{"compound": "Li₁₆Ta₁₅NbO₄₈", "space_group": "#8", "method": "r²SCANh", "volume per atom [Å^3/atom]": 10.1}
{"compound": "zinc telluride", "experiment": "volume = 28.22 Å³/atom (diffraction)", "method": "r2SCAN meta-GGA", "volume per atom [Å^3/atom]": 28.6}
{"compound": "Gd₂OSe₂", "space_group": "#62", "experiment": "volume = 22.22 Å³/atom (153 K, diffraction)", "method": "r2SCAN meta-GGA", "volume per atom [Å^3/atom]": 22.7}
{"compound": "NaHf₃Te₆", "space_group": "#12", "method": "r²SCAN+rVV10", "volume per atom [Å^3/atom]": 31.2}
{"compound": "AgCr(SO₄)₂", "space_group": "#12", "method": "r2SCAN meta-GGA", "volume per atom [Å^3/atom]": 12.4}
{"compound": "SrCu₂GeS₄", "space_group": "#152", "experiment": "SrCu2GeS4 (P32): volume = 20.81 Å³/atom (diffraction)", "method": "HSE06 hybrid DFT", "volume per atom [Å^3/atom]": 21.0}
{"compound": "Y₂Rh₃Al₉", "space_group": "#63", "method": "BEEF-vdW", "volume per atom [Å^3/atom]": 16.9}
{"compound": "ZrPtSi", "space_group": "#62", "experiment": "volume = 16.17 Å³/atom (295 K, diffraction)", "method": "r2SCAN meta-GGA", "volume per atom [Å^3/atom]": 16.4}
{"compound": "ZrSnO₄", "space_group": "#13", "method": "HSE06 hybrid DFT", "volume per atom [Å^3/atom]": 12.1}
{"compound": "Ti₃MoGa₂", "space_group": "#65", "method": "r2SCAN meta-GGA", "volume per atom [Å^3/atom]": 15.6}
{"compound": "Ru2P", "space_group": "Pnma", "system": "no spin", "experiment": "Ru2P (Pnma): volume = 13.09 Å³/atom (diffraction)", "method": "r2SCAN meta-GGA", "volume per atom [Å^3/atom]": 13.1}
{"compound": "HfFe₃", "space_group": "#156", "method": "r2SCAN meta-GGA", "volume per atom [Å^3/atom]": 13.9}
{"compound": "sodium metaniobate", "space_group": "#33", "experiment": "NaNbO3 (Pbcm): volume = 11.88 Å³/atom (diffraction)", "method": "r2SCAN meta-GGA", "volume per atom [Å^3/atom]": 11.8}
{"compound": "AgBe₂AlTe₄", "space_group": "#82", "method": "r²SCAN+rVV10", "volume per atom [Å^3/atom]": 26.0}
{"compound": "SrMg₂Au", "space_group": "#63", "method": "r2SCAN meta-GGA", "volume per atom [Å^3/atom]": 26.2}
{"compound": "lanthanum strontium aluminate", "space_group": "#107", "method": "r2SCAN meta-GGA", "volume per atom [Å^3/atom]": 12.7}